| compound | symmetry | case | method | remark | result | measured |
|---|---|---|---|---|---|---|
| orthorhombic K2OsO2BrCl3 | Fmm2 | - | LDA | - | volume 22 Å³/atom | - |
| cubic CaPdCu4 | F-43m | - | PBEsol | - | energy of formation -0.2 eV/atom | - |
| orthorhombic NaAgTe | Cmme | - | DD-RSH-CAM | - | theoretical smallest direct gap 3.224 eV | - |
| monoclinic GaBiTe2 | C2/m | - | MACE-MPA-0 (machine-learned potential) | - | volume 32 Å³/atom | - |
| monoclinic K2PbHfTe4 | P2/m | - | PBEsol | - | shear modulus (Hill average) 17.57 GPa; Young's modulus (Hill average) 43.94 GPa; Poisson's ratio (Hill average) 0.250; longitudinal speed of sound in a polycrystal 2.980 km/s; transverse speed of sound in a polycrystal 1.720 km/s | - |
| tetragonal MgIn2GeN4 | I-42m | -1% biaxial strain in the (100) plane | r2SCAN | without LO-TO splitting | top optical phonon 702 cm-1 | - |
| half-Heusler HfCoBi | F-43m | - | N12 | - | volume 19 Å³/atom | - |
| orthorhombic Ca2Pd2CoNiP4 | C222 | - | PBEsol | without LO-TO splitting | top optical phonon 411 cm-1 | - |
| Ga2AsTe | R-3m | - | OFR2 | - | volume 21 Å³/atom | - |
| hexagonal Zr4AsC2S | P-6m2 | - | MACE-MPA-0 (machine-learned potential) | - | energy of formation -1.2 eV/atom | - |
| rhombohedral zinc cyanamide | R-3m | - | LDA | - | volume 10 Å³/atom | ZnCN2 (I-42d): volume 13.16 Å³/atom (293 K, diffraction) |
| β-cristobalite SiO2 | I-42d | +1.5% biaxial strain in the (110) plane | MACE-MPA-0 (machine-learned potential) | - | lowest optical phonon at the zone centre (negative if imaginary) 105.8 cm⁻¹ | - |